Ba-Pd-Sn compound BaPd2Sn (space group Pmmn) by DFT (r2SCAN) => volume 26 Å³/atom
Sr-Hg-Sn compound SrHgSn (space group P6_3mc) by r²SCAN+rVV10 => volume 29 Å³/atom
potassium thallium molybdenum fluoride (KTl2MoF6) (space group Fm-3m) by r²SCAN+U => volume 19 Å³/atom [measured: volume 18.09 Å³/atom (diffraction)]
copper zinc gallium selenide (CuZnGaSe3) (space group C222_1) by r²SCAN+rVV10 => volume 22 Å³/atom
Co2P-type MnFeP by DFT (r2SCAN) => volume 12 Å³/atom
LiMnTiO4 (space group P4322) by DFT (r2SCAN) => volume 10 Å³/atom
Li-Tl-In compound LiTlIn2 (space group Fm-3m) by r²SCAN+rVV10 => volume 25 Å³/atom
Ca2Al4Si5O18 (space group Cccm) by DFT (r2SCAN) => volume 14 Å³/atom